First-principles data

Within PBEsol, TaVO4 (space group I41md, tetragonal) is found to have a calculated band gap of 0.00 eV.

Within WC, Co3PdSi4 (space group R3, rhombohedral) (+2% (10-10) biaxial strain, out-of-plane dimension fixed) is found to have a calculated band gap of 0.00 eV.

Within PBE, HfCo6Ge6 (space group P6/mmm, hexagonal) is found to have a calculated band gap of 0.00 eV.

Si2CGe (space group P-4m2, tetragonal) was studied in optB88-vdW, where its calculated band gap equals 0.00 eV.

HgZn5S4Se2 (space group Cm, monoclinic) ((001) biaxial strain, ε = +1.5%) was studied in PBE, where its calculated band gap equals 0.80 eV.

Within vdW-DF-C09, CdMnSSe (space group P3m1, trigonal) (ferromagnetic (10-11) sheets with alternating magnetization) is found to have a calculated band gap of 0.95 eV.

Within GLLB-SC, a two-dimensional crystal of SnGeBi4Te8 is found to have a calculated band gap of 1.23 eV.

TaMoIrCo5 (space group Amm2, orthorhombic) ((001) biaxial strain, ε = +1%) was studied in r2SCAN (remark: doubtful), where its calculated band gap equals 0.00 eV.

Within GW (G0W0 from PBEsol), ZnSiN2 (space group R3m, rhombohedral) is found to have a calculated band gap of 2.01 eV.

Within WC, SnSi2 (space group I-4m2, tetragonal) (in the unit cell of GeSi2) is found to have a calculated band gap of 0.00 eV.

TiGe (space group F-43m, cubic) was studied in PBE, where its calculated band gap equals 0.23 eV.

Within rSCAN, Ge is found to have a calculated band gap of 0.28 eV.

MgZnGaAl3O8 (space group R3m, rhombohedral) ((0001) biaxial strain, ε = -0.8%) was studied in PBE, where its calculated band gap equals 4.01 eV.

InGa2AlP4 (space group Pm) (-1% uniaxial strain along [001]) was studied in HSE06@PBE, where its calculated band gap equals 2.04 eV.

3C-SiC (space group F-43m) (-1.2% uniaxial strain along [001]) was studied in GW (G0W0 from PBE), where its calculated band gap equals 1.98 eV. In the lab, unstrained SiC (cubic 3C zincblende, F-43m) shows a band gap of 2.4 eV.

Within HSEsol, KAl2TaO6 (space group P4mm, tetragonal) is found to have a calculated band gap of 1.63 eV.

HgZnSiSe2S2 (space group P-4, tetragonal) was studied in PBE0, where its calculated band gap equals 2.79 eV.

CuPt-ordered InGaSb2 (space group R3m) (+2.4% biaxial strain in the (0001) plane) was studied in PBE+D3, where its calculated band gap equals 0.00 eV. Experimentally, unstrained Ga0.5In0.5Sb (alloy, F-43m) has a band gap of 0.43 eV.

B2NP (space group P3m1, trigonal) (at p = 3 GPa) was studied in r2SCAN+D3(BJ), where its calculated band gap equals 0.00 eV.

AlC2N (space group P2221, orthorhombic) was studied in PBEsol, where its calculated band gap equals 0.47 eV.

TaW4Ti3 (space group Cmmm, orthorhombic) was studied in PBEsol, where its calculated band gap equals 0.00 eV.

Within LDA, GeSi2O6 (space group C222) is found to have a calculated band gap of 4.37 eV.

Within PBE+D3, Si2N2O (space group Cmc21) (+2% biaxial strain in the (100) plane) is found to have a calculated band gap of 4.83 eV.

B20 CoSi ((111) biaxial strain, ε = +0.8%) was studied in B3LYP, where its calculated band gap equals 0.60 eV.

GaAl3O6 (space group Cm) was studied in PBEsol, where its calculated band gap equals 3.81 eV. As measured, GaAl3O6 (alloy, R-3c) has a band gap of 7.88 eV (film, XPS energy-loss onset).

Within PBEsol, AgBr (space group Fm-3m, cubic) (in the unit cell of AgCl) is found to have a calculated band gap of 0.58 eV. Experimentally, unstrained AgBr (phase not stated) has a band gap of 2.7 eV (single crystal, 4.2 K, indirect).

Within r2SCAN, ZrNb2N3 (space group Immm, orthorhombic) ((100) biaxial strain, ε = -2.4%) is found to have a calculated band gap of 0.00 eV.

Within HSE06@PBE, KLaHf2O6 (space group I-42m, tetragonal) (+3% [001] uniaxial strain, lateral dimensions fixed) is found to have a calculated band gap of 6.03 eV.

Within LDA, WMoSe4 (space group P-3m1) is found to have a calculated band gap of 0.82 eV. Measurements on Mo0.5W0.5Se2 (monolayer, P63/mmc) find an optical gap of 1.63 eV (monolayer, 12 K, photoluminescence).

Within PBE, spinel Mg2SiO4 is found to have a calculated band gap of 4.94 eV. Measurements on Mg2SiO4 (forsterite, Pnma) find an optical gap of 7.5 eV (single crystal, onset of absorption, possibly excitonic, band gap may be higher, optical transmission).

Within PBE, Sr2NiCoO6 (space group P4/mmm) (-3.6% biaxial strain in the (100) plane, other dimensions held) is found to have a calculated band gap of 0.00 eV.

Within GLLB-SC, InGa2N3 (space group P3m1, trigonal) is found to have a calculated band gap of 1.23 eV.